Simulation summary

HSE06@PBE gives Sr<sub>2</sub>PdO<sub>3</sub> [Immm] (uniaxial strain ε = +1% along [001]) a calculated direct band gap of 2.331 eV.
Measurements on unstrained HgSe (F-43m) find a band gap of 0.0 eV (zero-gap material). GW (G0W0@PBE) predicts that cinnabar-type mercury selenide [P3<sub>1</sub>21] (+1.5% equibiaxial strain in (10-10)) has a calculated direct band gap of 1.129 eV.
LDA gives ScAlB<sub>2</sub>N<sub>4</sub> [P3m1] a calculated direct band gap of 1.838 eV.
PBE gives zircon-type ScPO4 [I41/amd] a calculated direct band gap of 4.725 eV.
As measured, unstrained CdSnO3 (Pnma) has an optical gap of 3.0 eV (at an unstated temperature). HSE06@PBE predicts that orthorhombic perovskite cadmium metastannate (uniaxial strain ε = +0.75% along [010]) has a calculated direct band gap of 2.461 eV.
HSE06@PBE predicts that Cs<sub>2</sub>NaInF<sub>6</sub> [Fm-3m] has a calculated direct band gap of 7.484 eV.
PBEsol gives SrHF [F-43m] (+1.5% biaxial strain in the (001) plane, other dimensions held) a calculated direct band gap of 4.515 eV.
HSE06@PBE gives Bi<sub>2</sub>TeSe [P3m1] (remark: doubtful: the k-points may have missed a band edge, or a crossing of bands) a calculated direct band gap of 0.455 eV.
Experiment gives ZnS (P63mc) a band gap of 3.91 eV (2H, 2 K, gap at Gamma). PBE predicts that wurtzite zinc sulfide has a calculated direct band gap of 2.061 eV.
HSE06 gives LiAuO [I4/mmm] a calculated direct band gap of 2.693 eV.
HSE06@PBE gives a sheet of aluminum phosphide a calculated direct band gap of 3.459 eV.
HSE06 predicts that 3R delafossite YCuO<sub>2</sub> (under 1.5 GPa pressure) has a calculated direct band gap of 4.050 eV.
Experimentally, unstrained CdGa2O4 (Fd-3m) has a band gap of 3.5 eV (powder, diffuse reflectance). HSE06@PBE gives spinel cadmium gallate [Fd-3m] (-0.5% equibiaxial strain in (001)) a calculated direct band gap of 3.327 eV.
In experiments on unstrained MgO (Fm-3m), the band gap is 7.8 eV (direct). HSE06 gives MgO [P42/mnm] (on the lattice of ZnO) a calculated direct band gap of 5.141 eV.
mBJ predicts that LiBiZr<sub>2</sub>O<sub>6</sub> [P4/mmm] has a calculated direct band gap of 3.492 eV.
When GaP (F-43m) is measured, the smallest direct gap is 2.78 eV (zincblende, 300 K). PBEsol predicts that zinc-blende GaP [F-43m] has a calculated direct band gap of 1.798 eV.